Simulation summary

Task: estimate the GGA-PBEsol result for Al₂BiLuO₆ [P4/mmm, no. 123].
Answer: lattice parameter a 3.705 angstrom, c-axis lattice parameter 7.421 angstrom, density 8.705 g/cm³ and average nearest-neighbour interatomic distance 1.996 angstrom

Q: What does GGA-PBEsol give for BaMoS₃ [P6₃/mmc, no. 194] (-0.8% biaxial strain in the (11-20) plane)?
A: The lattice parameter a is 6.610 angstrom, the c-axis lattice parameter is 5.710 angstrom, the density is 5.029 g/cm³, the average nearest-neighbour interatomic distance is 2.596 angstrom, the shortest S–X distance (X in the first shell) is 2.417 angstrom and the longest S bond length in the first coordination shell is 2.422 angstrom.

Task: estimate the GGA-PBE result for La₂O₂Se [P3̄m1, no. 164] (-2% biaxial strain in the (0001) plane).
Answer: lattice parameter a 4.016 angstrom, c-axis lattice parameter 7.301 angstrom, density 6.330 g/cm³, average nearest-neighbour interatomic distance 2.551 angstrom, shortest La–X distance (X in the first shell) 2.407 angstrom and longest La bond length in the first coordination shell 2.456 angstrom
When unstrained La2O2Se (hexagonal La2O3 type, P-3m1) is measured, a = 4.07, c = 7.124 Å.

Q: What does PBE+U give for Ba₂BiCoO₆ [I4/mmm, no. 139]?
A: The lattice parameter a is 6.002 angstrom and the c-axis lattice parameter is 8.105 angstrom.

Task: estimate the r²SCAN result for SnCuPF [P4/mmm].
Answer: lattice parameter a 3.911 angstrom, c-axis lattice parameter 4.491 angstrom, density 5.613 g/cm³ and average nearest-neighbour interatomic distance 2.246 angstrom

Q: What does r²SCAN give for Ge₅Si₂Sn [P3m1, no. 156] (-1.5% uniaxial strain along [0001])?
A: The lattice parameter a is 4.045 angstrom, the c-axis lattice parameter is 13.12 angstrom, the density is 4.807 g/cm³, the average nearest-neighbour interatomic distance is 2.433 angstrom, the shortest Sn–X distance (X in the first shell) is 2.543 angstrom and the longest Sn bond length in the first coordination shell is 2.607 angstrom.

Q: What does GGA-PBEsol give for AuMgNa₄ [I422, no. 97] (+1.5% biaxial strain in the (110) plane)?
A: The lattice parameter a is 7.850 angstrom, the c-axis lattice parameter is 5.477 angstrom, the density is 3.083 g/cm³, the average nearest-neighbour interatomic distance is 3.074 angstrom, the shortest Mg–X distance (X in the first shell) is 2.738 angstrom and the longest Mg bond length in the first coordination shell is 2.738 angstrom.

Q: What does GGA-PBEsol give for Al₂GaInSb₄ [Pmm2, no. 25] (at 2 GPa)?
A: The lattice parameter a is 4.362 angstrom, the unit cell dimension b is 8.742 angstrom, the c-axis lattice parameter is 6.139 angstrom, the density is 5.146 g/cm³, the average nearest-neighbour interatomic distance is 2.644 angstrom and the shortest Sb–X distance (X in the first shell) is 2.613 angstrom.

Q: What does r²SCAN give for Al₂O₃ [R3m, no. 160] (-0.75% biaxial strain in the (0001) plane)?
A: The lattice parameter a is 2.980 angstrom, the c-axis lattice parameter is 17.40 angstrom, the density is 3.795 g/cm³, the average nearest-neighbour interatomic distance is 1.857 angstrom, the shortest Al–X distance (X in the first shell) is 1.721 angstrom and the longest Al bond length in the first coordination shell is 1.976 angstrom.
Experiment gives unstrained Al2O3 (R-3c) a density of 3.9 g/cm³ (Dupont fibre).

Q: What does GGA-PBEsol give for HfSiC2 [Cm]?
A: The lattice parameter a is 21.54 angstrom, the unit cell dimension b is 3.286 angstrom, the c-axis lattice parameter is 5.966 angstrom, the density is 7.535 g/cm³, the average nearest-neighbour interatomic distance is 1.959 angstrom and the interaxial angle β in the conventional cell is 105.6 degrees.

Task: estimate the rev-vdW-DF2 result for Ge₄SSe₃ [Pm, no. 6] (-1.5% uniaxial strain along [010]).
Answer: lattice parameter a 4.435 angstrom, unit cell dimension b 3.782 angstrom, c-axis lattice parameter 10.87 angstrom, density 5.098 g/cm³, average nearest-neighbour interatomic distance 2.537 angstrom and shortest Ge–X distance (X in the first shell) 2.444 angstrom

Q: What does PBE+D3(BJ) give for CuInP₂Se₆ [P3̄1c, no. 163]?
A: The lattice parameter a is 6.357 angstrom, the c-axis lattice parameter is 12.99 angstrom, the density is 5.216 g/cm³, the average nearest-neighbour interatomic distance is 2.314 angstrom, the shortest Se–X distance (X in the first shell) is 2.212 angstrom and the longest Se bond length in the first coordination shell is 2.212 angstrom.
As measured, CuInP2Se6 (P-31c) has a = 6.386 Å (295 K, powder X-ray diffraction).